Calculations on chalcopyrite CaGeN2 with PBEsol yield a bulk modulus of 120 GPa. Calculations on Sc8C4N [R-3m] with r2SCAN yield a density ρ of 3.40 g/cm3, a formation energy with respect to competing phases of 36 meV atom⁻¹, an energy of cohesion of 6.00 eV per atom and a total DOS at the Fermi energy of 0.21 per eV per atom. Calculations on Cu7Zr16N16Se12 [Pm] with r2SCAN yield a formation energy with respect to competing phases of 36 meV atom⁻¹ and a total DOS at the Fermi energy of 0.08 per eV per atom. Calculations on W2Si [I4/mcm] with r2SCAN yield a G of 147 GPa and an elastic modulus of 378 GPa. Calculations on ThW6S8 [R-3] with r2SCAN yield a formation energy per atom of -0.86 eV per atom. Calculations on Pr23Mg4Pt7 [P6_3mc] with r2SCAN yield an average volume per atom of 30.7 Å3/atom. With r2SCAN, we obtain for Ir3PtSn4 [R3] a bulk modulus of 151 GPa. With r2SCAN, we obtain for Ga2Ge2O7 [P21/c] a formation energy per atom of -1.89 eV per atom. With r2SCAN, we obtain for LaSc3Se6 [P21/m] an average volume per atom of 24.3 Å3/atom. With r2SCAN, we obtain for Ni2MnGa [Fm-3m] a formation energy per atom of -0.38 eV per atom. Measurements on it find a formation enthalpy of -0.309 eV per atom (give or take 0.04, by high-temperature direct reaction calorimetry). With r2SCAN, we obtain for Cu5Ta4O12 [C2/m] (remark: the magnetic order is undecided) a magnetic moment per atom of 0.05 μB per atom. Calculations on ZrSF2 [Pmma] with r2SCAN yield a magnetic moment per atom of 0.00 μB per atom. With r²SCAN+rVV10, we obtain for Lu3Th7Pt7Au3Pb7Sn3 [R3m] a magnetic moment per atom of 0.00 μB per atom. With r2SCAN, we obtain for Sr4Ag7Se8 [P3m1] a G of 15 GPa and an elastic modulus of 40 GPa. Calculations on Ti9O17 [P-1] with r2SCAN yield a bulk modulus of 206 GPa. Calculations on LiFeO2 [C2/m] with r2SCAN yield a G of 60 GPa and an elastic modulus of 156 GPa. Calculations on the (331) surface of AlN [F-43m] with r2SCAN (remark: may be polar) yield a γ_surf of 3.30 J m-2. With r2SCAN, we obtain for the (10-10) facet of PdCuSb2 [P-3m1] (slab: large) a fluorine adsorption energy calculated with the r²SCAN functional of 0.04 eV. With r2SCAN, we obtain for Cs3AlO3 [C2/m] a density ρ of 4.93 g/cm3, a formation energy with respect to competing phases of 8 meV atom⁻¹ and an energy of cohesion of 4.11 eV per atom. Calculations on BaPd2Pt6HgSi8 [P1] with r2SCAN yield a density ρ of 9.93 g/cm3, a formation energy with respect to competing phases of 31 meV atom⁻¹, an energy of cohesion of 5.25 eV per atom and a total DOS at the Fermi energy of 0.16 per eV per atom. With r2SCAN, we obtain for pyrochlore-type La2Zr2O7 a bulk modulus of 170 GPa. When La2Zr2O7 (Fd-3m) is measured, the bulk modulus is 168 GPa (powder, synchrotron XRD in a diamond anvil cell). With r2SCAN, we obtain for Li6Ca3MgP2N8 [P1] a formation energy per atom of -1.04 eV per atom. With r2SCAN, we obtain for Sc3HfN4 [R-3m] a magnetic moment per atom of 0.00 μB per atom. With r²SCAN+rVV10, we obtain for the (01-12) facet of Li4HgSn3F18 [R-3] a γ_surf of 0.47 J m-2.